Simulation summary

Crystal	Symmetry	System	Functional	Remark	Result	experimental value
ordered Hf0.5Ti0.5O2	Pmn21, orthorhombic	-	SevenNet-l3i5 (machine-learned potential)	-	formation energy from the elements -3.25 eV per atom	HfTiO4 (orthorhombic alpha-PbO2 type, disordered, Pbcn): formation enthalpy = -2034 kJ/mol (powder, 298 K, oxide-melt solution calorimetry with tabulated oxide enthalpies)
Pb4MoWCr2O12	I4/mmm	-	PBE	not the ground state; doubtful	DOS within ~0.4 eV of EF 0.200 states/eV per atom; spin polarisation in the vicinity of the Fermi level -51.61 %; maximum local spin moment 2.873 μB	-
Al2YLaO6	I-42m, tetragonal	+2.4% [110] uniaxial strain	SevenNet-0 (machine-learned potential)	-	volume 10.9 Å³ per atom	-
rutile iron(II) fluoride	P42/mnm, tetragonal	keeping the MnF2 lattice	r²SCAN0	-	net magnetic moment μ 0.00 μB per atom	FeF2 (amorphous): saturation moment per atom = 1.3 μB (film, approximate; saturated at high field, below 21 K, magnetization)
SnAl3Pd4	R3, rhombohedral	-	r2SCAN	-	formation energy from the elements -0.77 eV per atom	-
PbVO3	P4mm	spins alternating (001) planes	LDA	-	net magnetic moment μ 0.00 μB per atom	-
ScInAlN3	Cm	-3.6% biaxial strain in the (001) plane	PBE0	-	calculated lowest direct band-gap energy E_dir 3.936 eV	-
ordered Ga0.5Al0.5P0.5Sb0.5	Pmm2, orthorhombic	-	LDA	-	min. optical phonon freq. at Γ (imag. as negative) 74.06 cm⁻¹	-